DFT results

Crystal & Space group & System & experiment & Functional & Calculated band-gap energy [eV] \\
\hline
Al1 Be6 Cu1 Se8 & F4̄3m, No. 216 & - & - & HSE06 & 2.4 \\
Bi7 Cu2 Li1 Sb2 & R3m, No. 160 & - & - & r2SCAN+rVV10 & 0.0 \\
Ba1 Bi1 K1 O6 Te1 & R3, No. 146 & - & - & HSE06 & 2.5 \\
La1 Ni1 Sb1 & F4̄3m, No. 216 & - & - & r2SCAN & 0.6 \\
Al1 Ga2 N3 & P3m1, No. 156 & - & Al1 Ga2 N3 (alloy, P63mc): band gap = 4.09 eV (film, photoluminescence peak) & HSE06 & 3.3 \\
O1 Se1 Sr1 Zn1 & R3m, No. 160 & - & - & rev-vdW-DF2 & 1.9 \\
Cu3 K3 S2 Se1 & Cmcm, No. 63 & - & - & r2SCAN+rVV10 & 0.8 \\
Na1 Se1 Tl1 & P3m1, No. 156 & - & - & DD-r2SCANH with spin-orbit coupling & 1.9 \\
K1 O6 Sr1 Ta1 Ti1 & F4̄3m, No. 216 & - & - & r2SCAN & 2.3 \\
PON & I212121 & - & - & GW (G0W0 from r2SCAN) & 8.1 \\
Ga3 Hf1 Ir2 Ru2 & R3m, No. 160 & - & - & r2SCAN+rVV10 & 0.0 \\
As2 O2 S1 & Pc, No. 7 & - & - & r2SCAN+rVV10 & 2.6 \\
Cs1 Li1 Si2 Te3 & R3, No. 146 & - & - & PBEsol & 1.4 \\
I1 In1 Pb1 Te1 & R3m, No. 160 & - & - & HSE06 & 0.7 \\
Co4 Sb9 Sn3 Y1 & R3, No. 146 & - & - & HSE06 & 0.2 \\
rhombohedral boron nitride & - & - & optical gap = 5.95 eV (3-layer polytype, 8 K, micro-photoluminescence) & HSE06 & 5.4 \\
calcium hydride & Fm3̄m, No. 225 & - & - & HSE06+D3 & 1.0 \\
K5InS4 & Pbca & - & - & HSE06 & 3.3 \\
Al3 As3 Be1 Te1 & R3m, No. 160 & start: r²SCAN & - & GW (G0W0 from r2SCAN) & 2.4 \\
Ba4 Cu3 O7 & Cmmm, No. 65 & - & - & r2SCAN+U & 0.0 \\
antifluorite diiridium phosphide & - & - & - & r2SCAN & 0.0 \\
Be3 F6 Hg1 & R3m, No. 160 & - & - & HSE06 & 4.3 \\
B2 Lu1 O6 Y1 & R3̄, No. 148 & - & - & r2SCAN0 & 8.2 \\
Ba3 O8 Ti3 & P1̄, No. 2 & - & - & r2SCAN+U & 0.4 \\
Hf1 O4 Pb1 & Cmmm, No. 65 & - & - & DD-RSH-CAM with spin-orbit coupling & 3.5 \\
hafnium oxysulfide & R3m, No. 160 & - & - & HSE06 & 3.0 \\
Mg3Ge3Se4S2 & P-3m1 & - & - & HSE06+D3 & 0.6 \\
Ca1 N3 Ta1 Zn1 & Cc, No. 9 & - & - & HSE06 & 3.9 \\
Cd3 In1 Mg3 & R3, No. 146 & - & - & r2SCAN & 0.0 \\
Ba2 N2 Zn1 & I4/mmm, No. 139 & - & - & HSE06 & 1.3 \\
tetrafluoromethane & I4̄3m, No. 217 & - & - & HSE06 & 11.8 \\
Nb1 O12 Ta2 Y3 & C2/c, No. 15 & - & - & HSE06 & 5.3 \\